DFT results

Compound; Space group; Case; Theory; Remark; Result; observed
Sr2Pt3Sn; #166; -; HSE06 hybrid DFT; -; volume 21.4 Å³/atom; -
Sr2Au3Sn; #166; -; WC; -; theoretical band gap 0.00 eV; -
WSe3; #204; -1% biaxial strain in the (001) plane; r2SCAN meta-GGA; -; volume 22.0 Å³/atom; -
RbKZn2As2; P-3m1; -; revTPSS; -; theoretical smallest direct gap 0.509 eV; -
RbLiNa2SeS; #44; -; HSE06 hybrid DFT; -; energy of formation -1.06 eV/atom; -
Na6OTe2; P-3m1; -; SCAN+rVV10; -; theoretical band gap 1.98 eV; -
ordered Rb2Se0.5Te0.5; #166; -1.2% biaxial strain in the (11-20) plane; r2SCAN meta-GGA; -; theoretical band gap 2.18 eV; -
SrRhGa; #129; -; HISS; -; theoretical band gap 0.00 eV; -
CuSc2ZrO; #123; -; HSE06 hybrid DFT; -; "density of states within about 0.2 eV of the Fermi level 0.342 states/eV per atom; shear modulus (Hill average) 85.75 GPa; Young's modulus (Hill average) 208.5 GPa; elastic constant C11 229.4 GPa; elastic constant C12 63.13 GPa; elastic constant C13 58.97 GPa"; -
MgCu2SiSeTe3; #8; -; HSE06 hybrid DFT; -; "shortest distance from Se to its first shell of neighbours 2.321 Å; longest distance from Se to its first shell of neighbours 2.620 Å"; -
PbSnSSe; R3m; -; B1WC; -; theoretical smallest direct gap 0.362 eV; -
AgSbF4; P4/mmm; -; SevenNet-l3i5 (machine-learned potential); -; lowest optical phonon at the zone centre (negative if imaginary) -196.0 cm⁻¹; -
Ga2Al2PSb3; #25; -; DFT (PBEsol); -; energy of formation -0.18 eV/atom; -
Ni4AuAl3; #123; -; DFT (PBEsol); -; "density of states within about 0.2 eV of the Fermi level 0.470 states/eV per atom; shear modulus (Hill average) 60.74 GPa; Young's modulus (Hill average) 163.7 GPa; elastic constant C11 205.6 GPa; elastic constant C12 163.7 GPa; elastic constant C13 165.4 GPa"; -
BaMnGa2Ge; #123; +2.4% biaxial strain in the (100) plane, other dimensions held; HSE06 hybrid DFT; -; "density of states within about 0.2 eV of the Fermi level 0.317 states/eV per atom; energy relative to the unstrained cell 16.14 meV/atom; mean in-plane stress, positive in tension 4.923 GPa"; -
La3In2Ga; #164; -; r2SCAN meta-GGA; without LO-TO splitting; top optical phonon 142 cm-1; -
Ca2PdAu; #225; +1% biaxial strain in the (110) plane, other dimensions held; HSE06 hybrid DFT; -; "density of states within about 0.2 eV of the Fermi level 0.329 states/eV per atom; mean Fermi velocity 8.736 10⁵ m/s; energy relative to the unstrained cell 1.603 meV/atom; mean in-plane stress, positive in tension 1.122 GPa"; -
La3Te2S; #164; at 4 GPa; r2SCAN meta-GGA; -; "resistivity from phonons at 300 K (in the basal plane) 40.02 μΩ cm; resistivity from phonons at 300 K (along c) 31.16 μΩ cm; electron-phonon coupling constant λ 0.413; electrons' mean free path at 300 K 5.102 nm"; -
Ag3VTe4; P-43m; -; r2SCAN meta-GGA; -; volume 32.9 Å³/atom; -
Zr2InAl; I-4m2; -; MACE-MPA-0 (machine-learned potential); -; "elastic constant C44 47.44 GPa; Poisson's ratio (Hill average) 0.311"; -
half-Heusler HfIrBi; F-43m; -; r2SCAN+rVV10; -; energy of formation -0.69 eV/atom; -
CuRh3; #123; -; DFT (PBEsol); -; bulk modulus 253 GPa; -
Cs2LiAlF6; #164; on the lattice of Cs2LiRhF6; r2SCAN meta-GGA; -; "lowest optical phonon at the zone centre (negative if imaginary) 41.81 cm⁻¹; mean electronic relative permittivity 2.075; long-wavelength refractive index (mean over directions) 1.441; birefringence (extraordinary less ordinary index) -0.013"; -
VWN; #157; -; DFT-LDA; -; theoretical band gap 0.00 eV; -
Rb3WO3F3; #146; -; HISS; -; bulk modulus 33 GPa; -
TaPt; P4/mmm; -; PET-OMAD-S (machine-learned potential); -; "shear modulus (Hill average) 120.8 GPa; Young's modulus (Hill average) 309.5 GPa; elastic constant C11 428.7 GPa; elastic constant C12 97.62 GPa; elastic constant C13 166.3 GPa; elastic constant C33 409.8 GPa"; -
CoPd3; #123; -1% biaxial strain in the (001) plane; DFT-LDA; -; "density of states within about 0.2 eV of the Fermi level 1.026 states/eV per atom; spin polarisation near the Fermi level -42.46 %; largest spin moment on one atom 1.897 μB; energy relative to the unstrained cell 1.959 meV/atom; mean in-plane stress, positive in tension -2.643 GPa"; unstrained CoPd3 (alloy, Fm-3m): ordered moment 2 μB (for Co, neutron diffuse scattering)
Ni2Cu3Al3; #189; -; revTPSS; -; density of states within about 0.2 eV of the Fermi level 0.303 states/eV per atom; -
TaAl; #187; -; vdW-DF; -; energy of formation -0.19 eV/atom; TaAl (phase not stated): formation enthalpy -19.2 kcal/mol (298 K)
AgNi2VS4; P-42m; +2.4% uniaxial strain along [110]; DFT (PBEsol); -; volume 19.8 Å³/atom; -
ScF3; #167; -; r2SCAN meta-GGA; -; energy of formation -4.26 eV/atom; ScF3 (ReO3 type, Pm-3m): formation enthalpy -1585.3 kJ/mol (298 K)
RbNaTeI6; #149; -; r2SCAN meta-GGA; doubtful: two programs disagree under PBEsol; hole mass (harmonic mean over directions) 3.776 m_e; -